Simulation summary

At the r2SCAN level, RbYMo$_2$O$_6$ (No. 123) (remark: doubtful: it includes the strain energy of another functional's geometry) shows a ΔE$_f$ of -2.4 eV per atom.

According to PET-OMAD-S (machine-learned potential), YAu$_2$Si$_2$ (No. 139) has a ΔE$_f$ of -0.6 eV per atom.

According to PW91, HfZrRe$_2$Si$_2$ (No. 6) (remark: doubtful: it includes the strain energy of another functional's geometry) has a ΔE$_f$ of -0.8 eV per atom.

At the PBEsol level, Y$_3$Sc$_4$AlN$_8$ (No. 47) shows a ΔE$_f$ of -1.8 eV per atom.

At the PBE level, Cu$_2$AlGaO$_4$ (No. 164) shows a ΔE$_f$ of -1.7 eV per atom.

According to LDA, merenskyite (PdTe$_2$) (remark: doubtful: it includes the strain energy of another functional's geometry) has a ΔE$_f$ of -0.3 eV per atom. When it is measured, the formation enthalpy is -75.75 kJ/mol, or -0.2617 eV/atom (298.15 K, solution calorimetry).

According to PBE, Ho$_3$NiAl$_{10}$ (No. 47) has a ΔE$_f$ of -0.4 eV per atom.

According to PBEsol, SrSi$_2$ (No. 164) has a ΔE$_f$ of -0.4 eV per atom. In experiments on SrSi2 (I41/amd), the formation enthalpy is -120.9 kJ/mol (298 K, Knudsen effusion mass spectrometry and weight loss).

At the PBE level, NbZr$_2$TiO$_8$ (No. 82) (remark: doubtful: it includes the strain energy of another functional's geometry) shows a ΔE$_f$ of -3.0 eV per atom.

According to PBEsol, BaAg$_2$In (No. 166) has a ΔE$_f$ of -0.3 eV per atom.

At the MACE-MPA-0 (machine-learned potential) level, NiAl (No. 166) shows a ΔE$_f$ of -0.4 eV per atom. As measured, NiAl (β, Pm-3m) has a formation enthalpy of -118.5 kJ/mol, or -0.6141 eV/atom.

According to PBE+U, Gd$_5$Fe$_4$Ni$_2$In$_{11}$ (No. 65) has a ΔE$_f$ of -0.2 eV per atom.

At the PW91 level, CuNi$_2$AgAl$_4$ (No. 123) (remark: doubtful: it includes the strain energy of another functional's geometry) shows a ΔE$_f$ of -0.3 eV per atom.

At the PBEsol level, MnFeNi6 (P4/mmm) shows a ΔE$_f$ of -0.1 eV per atom.

At the r2SCAN level, TaSbO$_5$ (No. 63) (remark: doubtful: it includes the strain energy of another functional's geometry) shows a ΔE$_f$ of -2.3 eV per atom.

According to PET-MAD-S 1.6 (machine-learned potential), HfS$_2$ (No. 205) has a ΔE$_f$ of -1.6 eV per atom.

At the PBEsol level, MgZn$_2$Te$_3$ (No. 156) (remark: doubtful: it includes the strain energy of another functional's geometry) shows a ΔE$_f$ of -0.5 eV per atom.

According to PET-MAD-S 1.6 (machine-learned potential), InB$_5$As$_2$Sb$_4$ (No. 156) has a ΔE$_f$ of 0.2 eV per atom.

At the PBE+D3(BJ) level, GeC$_7$ (No. 215) shows a ΔE$_f$ of 0.7 eV per atom.

According to PBEsol, ErNi2B2C (I4/mmm) has a ΔE$_f$ of -0.5 eV per atom.

At the PBEsol level, HfSiC$_2$ (No. 6) (remark: doubtful: it includes the strain energy of another functional's geometry) shows a ΔE$_f$ of -0.2 eV per atom.

At the MACE-MPA-0 (machine-learned potential) level, Ta$_4$Ru$_2$N$_3$ (No. 12) shows a ΔE$_f$ of -0.6 eV per atom.

According to LDA, LiAlPtSn (No. 216) has a ΔE$_f$ of -0.6 eV per atom.

At the r2SCAN level, Ge$_3$C (No. 186) (remark: doubtful: it includes the strain energy of another functional's geometry) shows a ΔE$_f$ of 0.6 eV per atom.